DFT results

Compound & Space group & System & experiment & Method & Remark & Result \\
\hline
In8P2SnAs5 & P2 & far pair & - & r²SCAN & - & cell parameter a 8.545 angstrom; b-axis length 12.44 angstrom; cell parameter along the c axis 8.603 angstrom; shortest Sn···Sn pair distance d_min 7.539 angstrom \\
NiAs-type SnCu & - & Ag substitutional on Cu, substitution level 1/16 & - & r²SCAN & - & cell parameter a 4.151 angstrom; cell parameter along the c axis 5.071 angstrom; average nearest-neighbor distance at the 8-coordinate dopant site 2.754 angstrom; volume change per atom 1.563 % \\
Cu2CdSiSe4 & Pmn21 & As substituting for Cu, 1 in 8 & - & HSE06 & - & cell parameter a 8.038 angstrom; b-axis length 7.005 angstrom; cell parameter along the c axis 6.651 angstrom; volume change per atom 2.741 % \\
cubic double perovskite Sr₂AlNbO₆ & - & Ge substitutional on Al, substitution level 1/4 & - & r²SCAN & - & cell parameter a 7.800 angstrom; average nearest-neighbor distance at the 6-coordinate dopant site 1.885 angstrom; volume change per atom 0.476 % \\
WCo₂Ni & I4/mmm, tetragonal & - & - & r²SCAN & - & cell parameter a 3.611 angstrom; cell parameter along the c axis 7.001 angstrom; ρ_calc 13.11 g/cm³; mean nearest-neighbour (NN) spacing 2.515 angstrom; mean interatomic distance between tungsten and its 12 nearest neighbouring atoms 2.528 angstrom \\
φ-AgIn₂ & - & Zr substitutional on In, substitution level 1/16 & - & r²SCAN & - & cell parameter a 6.859 angstrom; cell parameter along the c axis 5.659 angstrom; average nearest-neighbor distance at the 15-coordinate dopant site 3.318 angstrom; volume change per atom -1.430 % \\
Mo₂SSeTe₂ & P1, triclinic & I substitutional on Se, substitution level 1/6 & - & r²SCAN+rVV10 & - & cell parameter a 3.405 angstrom; b-axis length 5.897 angstrom; cell parameter along the c axis 7.191 angstrom; average nearest-neighbor distance at the 3-coordinate dopant site 2.747 angstrom; volume change per atom 1.520 % \\
AgNCO & Cmcm, orthorhombic & - & a = 3.88, b = 10.752, c = 5.804 Å (crystal structure redetermination, on the paper's own axes) & r²SCAN+rVV10 & doubtful & cell parameter a 3.563 angstrom \\
GeGa₄Se₇ & Pc, monoclinic & - & - & r²SCAN & - & cell parameter a 7.564 angstrom; b-axis length 6.780 angstrom; cell parameter along the c axis 13.12 angstrom \\
Sc₈Ge₃BiTe₄ & R3̄m, rhombohedral & Si substitutional on Ge, substitution level 1/6 & - & r²SCAN & - & cell parameter a 8.139 angstrom; cell parameter along the c axis 20.20 angstrom; average nearest-neighbor distance at the 6-coordinate dopant site 2.739 angstrom; volume change per atom -0.092 % \\
Hf₃Ta₃NbC₇ & P1, triclinic & - & - & r²SCAN & - & cell parameter a 3.209 angstrom; b-axis length 5.552 angstrom; cell parameter along the c axis 9.612 angstrom \\
V₂AlC MAX phase & P6₃/mmc, hexagonal & - & a = 2.91, c = 13.19 Å (MAX phase) & r²SCAN & - & cell parameter a 2.884 angstrom; cell parameter along the c axis 13.12 angstrom \\
Y₂PdIn₈ & P4/mmm, tetragonal & Ga substitutional on In (site 1 of 3), substitution level 1/24 & - & r²SCAN & - & cell parameter a 4.654 angstrom; cell parameter along the c axis 11.96 angstrom; average nearest-neighbor distance at the 12-coordinate dopant site 3.228 angstrom; volume change per atom -0.861 % \\
Mg₃MoO₆ & R3, rhombohedral & Li substitutional on Mg (site 1 of 3), substitution level 1/21 & - & r²SCAN & - & cell parameter a 5.120 angstrom; cell parameter along the c axis 13.82 angstrom; average nearest-neighbor distance at the 6-coordinate dopant site 2.182 angstrom; volume change per atom -0.032 % \\
Hf₂Nb₂In & I4/mmm, tetragonal & Al substitutional on In, substitution level 1/5 & - & r²SCAN & - & cell parameter a 3.429 angstrom; cell parameter along the c axis 17.05 angstrom; average nearest-neighbor distance at the 14-coordinate dopant site 3.199 angstrom; volume change per atom -1.101 % \\
1T-VS₂ & - & - & a = 3.231, c = 5.709 Å (powder, 5 K, synchrotron X-ray diffraction) & rVV10 & - & cell parameter a 3.245 angstrom; cell parameter along the c axis 5.809 angstrom \\
4H-ZnS & - & Bi substitutional on S (site 2 of 2), substitution level 1/16 & - & r²SCAN & - & cell parameter a 3.832 angstrom; cell parameter along the c axis 12.70 angstrom; average nearest-neighbor distance at the 4-coordinate dopant site 2.595 angstrom; volume change per atom 3.085 % \\
CaAsSe₃ & P1, triclinic & - & - & PBEsol & - & cell parameter a 5.705 angstrom; b-axis length 5.805 angstrom; cell parameter along the c axis 8.218 angstrom \\
HfTi2TaN4 & P3m1 & Zr substituting for Ta (site 1 of 2), 16.7% Zr & - & r²SCAN & - & cell parameter a 3.007 angstrom; cell parameter along the c axis 21.21 angstrom; average nearest-neighbor distance at the 6-coordinate dopant site 2.243 angstrom; volume change per atom 0.629 % \\
fluorite-type PtSn₂ & - & Ta substitutional on Sn, substitution level 1/16 & - & r²SCAN & - & cell parameter a 6.463 angstrom; average nearest-neighbor distance at the 4-coordinate dopant site 2.639 angstrom; volume change per atom -0.815 % \\
hexagonal Sb₂Te & - & Ag substitutional on Sb (site 3 of 3), x_Ag = 4.17% & - & r²SCAN+rVV10 & - & cell parameter a 4.281 angstrom; cell parameter along the c axis 17.61 angstrom; average nearest-neighbor distance at the 3-coordinate dopant site 2.828 angstrom; volume change per atom -2.420 % \\
TaRhNiCu & I4̄m2, tetragonal & Ru substitutional on Rh, x_Ru = 20% & - & r²SCAN & - & cell parameter a 3.831 angstrom; cell parameter along the c axis 7.236 angstrom; average nearest-neighbor distance at the 12-coordinate dopant site 2.657 angstrom; volume change per atom 0.166 % \\
ScIn & P4/mmm, tetragonal & Hf substitutional on Sc, substitution level 1/16 & - & r²SCAN & - & cell parameter a 3.219 angstrom; cell parameter along the c axis 4.283 angstrom; average nearest-neighbor distance at the 12-coordinate dopant site 3.144 angstrom; volume change per atom -0.368 % \\
BeCdSn₂As₄ & I4̄2m, tetragonal & - & - & r²SCAN & - & cell parameter a 5.904 angstrom; cell parameter along the c axis 11.50 angstrom; ρ_calc 5.456 g/cm³; mean nearest-neighbour (NN) spacing 2.407 angstrom; mean interatomic distance between tin and its 4 nearest neighbouring atoms 2.633 angstrom \\
TaAlF₅ & C2/m, monoclinic & - & - & r²SCAN & doubtful: a label or description may not fit the structure that was computed & cell parameter a 7.711 angstrom; cell parameter along the c axis 3.642 angstrom \\
RuWO₅ & Pmma, orthorhombic & - & - & r²SCAN & - & cell parameter a 6.874 angstrom; b-axis length 3.731 angstrom; cell parameter along the c axis 6.209 angstrom \\
CsYMnBr₆ & P312, trigonal & - & - & HSE06 & - & cell parameter a 7.168 angstrom; cell parameter along the c axis 8.175 angstrom; ρ_calc 3.451 g/cm³; mean nearest-neighbour (NN) spacing 2.830 angstrom; minimum nearest-neighbour distance 2.715 angstrom \\
LaHCl₂ & R3m, rhombohedral & - & - & HSE06+D3 & - & cell parameter a 4.029 angstrom; cell parameter along the c axis 19.75 angstrom; ρ_calc 3.782 g/cm³; mean nearest-neighbour (NN) spacing 2.623 angstrom; mean interlayer distance 6.583 angstrom \\
In₂SiO₅ & P1̄, triclinic & - & - & HSE06 & - & cell parameter a 6.288 angstrom; b-axis length 7.692 angstrom; cell parameter along the c axis 8.612 angstrom \\
Ge₃Bi₂Te₆ & Cm, monoclinic & Sb substitutional on Te (site 4 of 6), substitution level 1/18 & - & r²SCAN+rVV10 & - & cell parameter a 7.348 angstrom; b-axis length 4.241 angstrom; cell parameter along the c axis 21.54 angstrom; average nearest-neighbor distance at the 6-coordinate dopant site 3.145 angstrom; volume change per atom -0.710 % \\
WMo₂Al₈ & C2/m, monoclinic & Hg substitutional on Al (next to 8 Al, 3 Mo and 1 W), substitution level 1/24 & - & r²SCAN & - & cell parameter a 9.222 angstrom; b-axis length 3.658 angstrom; cell parameter along the c axis 10.01 angstrom; average nearest-neighbor distance at the 12-coordinate dopant site 2.815 angstrom; volume change per atom 1.091 % \\
Hg₂SiS₄ & I4̄2m, tetragonal & - & - & HSE06 & - & cell parameter a 5.933 angstrom; cell parameter along the c axis 9.955 angstrom; ρ_calc 5.284 g/cm³; mean nearest-neighbour (NN) spacing 2.251 angstrom; minimum nearest-neighbour distance 2.127 angstrom \\